DFT results

crystal & space group & case & lab value & theory & remark & result \\
\hline
WTaSe4 & P-6m2, No. 187 & - & - & PBEsol & - & DOS within ~0.4 eV of EF 0.368 states/eV per atom \\
L12 Fe3Ge & - & neutral vacancy on the Fe sublattice, 32-site supercell & - & PBE & - & DOS within ~0.4 eV of EF 0.768 states/eV per atom; spin polarization near the Fermi level -41.37 %; net magnetic moment of the simulation cell (spin only) 49.29 μ_B; maximum local spin moment 2.266 μ_B \\
Ti2Ru3RhAl2 & P4/mmm & Au substituting for Rh, 1 in 4 & - & r²SCAN+rVV10 & - & DOS within ~0.4 eV of EF 0.411 states/eV per atom \\
C49 HfSi2 & - & - & - & PBEsol & - & DOS within ~0.4 eV of EF 0.245 states/eV per atom \\
NaAg2 & Fd-3m, No. 227 & substitutional W impurity at the Na site, 1 of 8 replaced & - & PBE & - & DOS within ~0.4 eV of EF 0.499 states/eV per atom \\
C54-TiSi2 & - & substitutional Hf impurity at the Ti site, 25% Hf-doped & - & PBE & - & DOS within ~0.4 eV of EF 0.351 states/eV per atom \\
Fe3PtPdNi & Amm2 & Ru substituting for Fe (next to 4 Fe, 2 Ni, 2 Pd and 4 Pt), 1 in 18 & - & r2SCAN & - & DOS within ~0.4 eV of EF 0.572 states/eV per atom; spin polarization near the Fermi level -45.79 %; net magnetic moment of the simulation cell (spin only) 60.56 μ_B; maximum local spin moment 3.158 μ_B \\
hcp Zn & P63/mmc & (10-10) surface, 13.8 Å film & - & PBE & - & DOS within ~0.4 eV of EF 0.267 states/eV per atom \\
HfZr & P-6m2 & - & - & PBEsol & - & DOS within ~0.4 eV of EF 1.021 states/eV per atom \\
EuPtGa3 & Fmm2, No. 42 & - & - & PBEsol+U & - & DOS within ~0.4 eV of EF 0.453 states/eV per atom; spin polarization near the Fermi level 6.55 %; maximum local spin moment 6.704 μ_B \\
PdNiGe2(100) surface & Pmn2_1, No. 31 & film thickness 7.1 Å & - & PBE & - & DOS within ~0.4 eV of EF 0.511 states/eV per atom \\
SbNbTe4 & P2/m, No. 10 & substitutional Sn impurity at the Nb site, 1 of 4 replaced & - & PBE & - & DOS within ~0.4 eV of EF 0.496 states/eV per atom \\
Cu3Sn & P63/mmc & - & - & WC & - & DOS within ~0.4 eV of EF 0.263 states/eV per atom \\
WGe2 & I4/mmm, No. 139 & - & - & optB88-vdW & - & DOS within ~0.4 eV of EF 0.274 states/eV per atom \\
NbMnP & Pnma, No. 62 & - & ordered moment = 1.2 μB (orthorhombic Pnma, for Mn, earlier magnetic structure determination) & PBE & - & DOS within ~0.4 eV of EF 0.812 states/eV per atom; spin polarization near the Fermi level -40.47 %; maximum local spin moment 1.154 μ_B \\
NbWSSe3 & P3m1, No. 156 & substitutional Bi impurity at the Se site (site 2 of 3), 8.33% Bi-doped & - & PBE+D3(BJ) & doubtful & DOS within ~0.4 eV of EF 0.504 states/eV per atom \\
NbW3S8 & Pmm2, No. 25 & neutral vacancy on the W sublattice (site 2 of 3), 24-site supercell & - & r²SCAN+D3(BJ)-ATM+SOC & - & DOS within ~0.4 eV of EF 0.509 states/eV per atom \\
B2 MgAu & Pm-3m & Cu substituting for Au, 1 in 16 & - & PBE & - & DOS within ~0.4 eV of EF 0.290 states/eV per atom \\
W2B & I4/mcm & under -2% of biaxial strain in the (001) plane & - & PBE & - & DOS within ~0.4 eV of EF 0.535 states/eV per atom \\
ZrTa4C5 & C2/m & neutral C vacancy (next to 5 Ta and 1 Zr), 30-atom cell & - & PBEsol & - & DOS within ~0.4 eV of EF 0.308 states/eV per atom \\
NiCu2Al3 & P2/m, No. 10 & neutral Cu antisite on the Ni site, 24-site supercell & - & r2SCAN & - & DOS within ~0.4 eV of EF 0.206 states/eV per atom \\
Cu2Sb & P4/nmm, No. 129 & - & - & SCAN & - & DOS within ~0.4 eV of EF 0.276 states/eV per atom \\
BaCaAl4Ga4 & Cmmm & - & - & LDA & - & DOS within ~0.4 eV of EF 0.311 states/eV per atom \\
TaNbN2 & P-6, No. 174 & neutral Ta antisite on the Nb site (site 3 of 3), 36-site supercell & - & rev-vdW-DF2 & - & DOS within ~0.4 eV of EF 0.117 states/eV per atom \\